Computed values

Zr2Ti5N7 in R-3m; DFT (r2SCAN); lattice constant a 3.069 Å; lattice constant c 52.62 Å
NbSn2PtS8 in P2/m; rVV10; lowest optical phonon at the zone centre (negative if imaginary) -70.23 cm⁻¹
Au3Cu2 in I4/mmm, Fe substituting for Cu, 1 in 10; r2SCAN+rVV10; density of states within about 0.4 eV of the Fermi level 0.347 states/eV per atom; spin polarisation near the Fermi level -23.41 %; net spin moment of the cell 3.34 μB; largest spin moment on one atom 3.316 μB
BaNiSn in P213, (001) surface, 3.4 Å film; DFT (r2SCAN) (remark: doubtful); work function 3.32 eV
Nb4O5 in P42/nmc; DFT (r2SCAN); volume 11.9 Å³ per atom [observed: volume = 11.83 Å³/atom (diffraction)]
K8Na3Tl13 in R-3m, Sr substituting for K (12-fold site), 1 in 8; DFT (PBEsol); substitution energy -0.47 eV
Cu2HgSiSe2Te2 in Fmm2, Ga substituting for Hg, 1 in 4; DFT (r2SCAN); substitution energy 0.15 eV
(100) Ag3Ca2In2 surface in C2/m, 10.2 Å thick; rMS-RPBEl (remark: doubtful: it includes the strain energy of another functional's geometry); surface energy 0.62 J/m²